DFT results

AlCo2Cu [Fm-3m, cubic] by DFT-HSE06 (remark: doubtful) -> volume per atom 13.0 Å³/atom
chalcopyrite AgInSe2 [I-42d], -4.5% uniaxial strain along [110] by r2SCAN+D4 -> volume per atom 27.4 Å³/atom; vs measured: unstrained AgInSe2 (I-42d): volume 27.00 Å³/atom (diffraction)
B4InN4P [R3m, rhombohedral] by DFT-HSE06 -> volume per atom 8.6 Å³/atom
Al2Ni [Fm-3m, cubic] by HSE12+SOC -> volume per atom 14.9 Å³/atom
GaIn5S3Se3 [P3m1, trigonal], biaxial ε_∥ = +0.75%, (0001) plane by r2SCAN+D3(BJ) -> volume per atom 27.3 Å³/atom
Cs2NaCdF6 [Fm-3m], at 4 GPa by SevenNet-l3i5 (machine-learned potential) -> volume per atom 17.4 Å³/atom
Cd2AuZn3 [R-3m] by MACE-MPA-0 (machine-learned potential) -> volume per atom 17.5 Å³/atom
AsBiCs2Ga2O [Cm, monoclinic] by r2SCAN+rVV10 -> volume per atom 28.8 Å³/atom
TiNbSe4 [P2/m], +2% biaxial strain in the (001) plane by optB88-vdW -> volume per atom 23.2 Å³/atom
InNb5 [P4/mmm, tetragonal] by optB88-vdW -> volume per atom 18.8 Å³/atom
C4Nb2RuW [P3m1, trigonal] by DFT (LDA) -> volume per atom 10.5 Å³/atom
ordered Na0.5Li1.5S [P-4m2, tetragonal] by DFT-r2SCAN -> volume per atom 17.4 Å³/atom
MgN2SrZn [I4mm, tetragonal] by DFT-PBEsol -> volume per atom 15.9 Å³/atom
Fr2NaTlF6 [Fm-3m] by DFT-r2SCAN -> volume per atom 18.9 Å³/atom
SrAuNiZn [R3m] by DFT-r2SCAN -> volume per atom 21.7 Å³/atom
Sb2S5 [C2/c] by DFT-HSE06 -> volume per atom 26.0 Å³/atom